Cs2NaLaF6 (space group I4/m), on the lattice of Rb2NaLaF6 | TASK (remark: doubtful) | directionally averaged hole effective mass (harmonic mean): 5.282 m₀
Si4CSn3 (space group Pmm2, #25) | TM | electronic density of states near the Fermi level (within about 0.2 eV): 0.151 states/eV per atom
SrCu2SiS4 (space group P-42c, #112) | PBEsol (remark: doubtful) | m_e*: 0.27 m₀
Mo2VSe2Te4 (space group P3m1, #156), +2% biaxial strain in the (0001) plane, other dimensions held | r2SCAN+rVV10 | largest on-site spin moment: 1.369 μ_B | ΔE vs. the undeformed cell: 8.766 meV atom⁻¹ | half-trace of the in-plane stress tensor (compression negative): 2.631 GPa
Hf2MoWO10 (space group Pm, #6), -0.5% biaxial strain in the (001) plane | r²SCAN (remark: doubtful) | directionally averaged hole effective mass (harmonic mean): 2.781 m₀
CdS (space group R3m), at 1.5 GPa | r2SCAN+SOC | directionally averaged hole effective mass (harmonic mean): 0.412 m₀ [lab value: CdS (phase not stated) at ambient pressure: hole mass 0.8 m_e (weighted average)]
C4H9NO4Se (space group Pc, #7), at 2 GPa | r²SCAN | theoretical bandgap: 4.09 eV
MgVO3 (space group R-3), no spin | r²SCAN | volume per atom: 9.8 Å3/atom [lab value: MgVO3 (Cmmm): volume 13.88 Å³/atom (diffraction)]